{"compound": "MoSiC₂", "space_group": "P3m1", "system": "under biaxial strain of +0.8% in the (101̄0) plane", "method": "LDA", "volume [Å³/atom]": 11}
{"compound": "Co", "space_group": "Fm-3m", "method": "SevenNet-l3i5 (machine-learned potential)", "volume [Å³/atom]": 11, "lab value": "volume 11.17 Å³/atom (diffraction)"}
{"compound": "L12 MnNi₃", "space_group": "Pm3̄m", "system": "uniaxially strained by +2% along [111]", "method": "MACE-MPA-0 (machine-learned potential)", "volume [Å³/atom]": 12, "lab value": "unstrained MnNi3 (Pm-3m): volume 11.60 Å³/atom (diffraction)"}
{"compound": "ordered Hg₀.₅Zn₀.₅Te", "space_group": "P4̄m2", "system": "uniaxially strained by -4.5% along [001]", "method": "PBEsol", "volume [Å³/atom]": 31}
{"compound": "CuGaS₂", "space_group": "P4/mmm", "system": "uniaxially strained by +3% along [001]", "method": "LDA", "volume [Å³/atom]": 15, "lab value": "unstrained CuGaS2 (I-42d): volume 18.75 Å³/atom (diffraction)"}
{"compound": "W2Mo2S3Se5", "space_group": "P3m1", "system": "at 8 GPa", "method": "LDA", "volume [Å³/atom]": 17}
{"compound": "Fe₃O₄", "space_group": "Fd3̄m", "method": "PBEsol", "remark": "not the ground state", "volume [Å³/atom]": 9, "lab value": "volume 10.56 Å³/atom (diffraction)"}
{"compound": "HfGe₂Si₃N₈", "space_group": "C2", "method": "r2SCAN", "volume [Å³/atom]": 11}
{"compound": "Hf2ZrTiN4", "space_group": "Cmmm", "method": "PET-MAD-S 1.6 (machine-learned potential)", "volume [Å³/atom]": 11}
{"compound": "MnCoF₄", "space_group": "Cmmm", "system": "uniaxially strained by -0.8% along [100]", "method": "PBEsol", "volume [Å³/atom]": 12}
{"compound": "Ba₂TaSnO₆", "space_group": "P4/mmm", "system": "under biaxial strain of -1.2% in the (100) plane", "method": "PET-OMat-S (machine-learned potential)", "volume [Å³/atom]": 15}
{"compound": "LaLuAl₂O₆", "space_group": "P3̄m1", "system": "at 9 GPa", "method": "r2SCAN", "volume [Å³/atom]": 12}
{"compound": "RuNb₃O₈", "space_group": "Immm", "method": "r2SCAN", "volume [Å³/atom]": 12}
{"compound": "rutile GeO2", "space_group": "P42/mnm", "system": "-1% biaxial strain in the (001) plane", "method": "rigid-ion Morse (force field)", "volume [Å³/atom]": 9, "lab value": "unstrained GeO2 (P42/mnm): volume 9.26 Å³/atom (diffraction)"}
{"compound": "lonsdaleite Ge", "system": "lonsdaleite-type starting structure", "method": "LDA", "volume [Å³/atom]": 22, "lab value": "Ge (Fd-3m): volume 22.64 Å³/atom (298 K, diffraction)"}
{"compound": "Fe3Pd5", "space_group": "Pm", "method": "EAM (force field)", "volume [Å³/atom]": 14}